Calculated properties

Crystal & Symmetry & Theory & V/N [Å^3/atom] & lab value \\
\hline
ReCr$_4$VAs$_2$ & P$\bar{4}$m2 & DFT-PBE & 12.7 & - \\
PdCu$_2$TlO$_4$ & I4/mmm & HSE06+D3 & 12.6 & - \\
BeMgC & P4/nmm & r2SCAN+rVV10 & 9.8 & - \\
UNa$_3$N$_3$ & Pm$\bar{3}$m & DFT-PBE & 14.2 & - \\
Co$_2$Sr$_7$O$_{11}$ & I4/mmm & DFT-r2SCAN & 14.1 & - \\
Li$_4$SiO$_4$ & P$\bar{4}$3n & DFT-HSE06 & 8.9 & - \\
K2NiAs2 & Cmcm & DFT-r2SCAN & 28.0 & volume 26.32 Å³/atom (diffraction) \\
InPbCsSe$_3$ & Cmcm & r2SCAN+rVV10 & 34.0 & - \\
RuBe & P63/mmc & DFT-r2SCAN & 10.7 & - \\
Eu2AtF3 & P-3m1 & r2SCAN+rVV10 & 20.1 & - \\
RbBF$_4$ & I$\bar{4}$2m & DFT-r2SCAN & 17.6 & RbBF4 (Pnma): volume 15.61 Å³/atom (diffraction) \\
Na2AuTl & P63/mmc & DFT-r2SCAN & 24.6 & - \\
orthorhombic Cs$_2$SO$_4$ & - & r2SCAN0 & 20.1 & volume 20.13 Å³/atom (diffraction) \\
LiSrP & Pnma & DFT-PBE & 21.8 & - \\
BaTlNaO$_3$ & C2/c & r2SCAN+rVV10 & 16.0 & - \\
VCo$_2$N$_3$ & Cmc2$_1$ & DFT-r2SCAN & 10.8 & - \\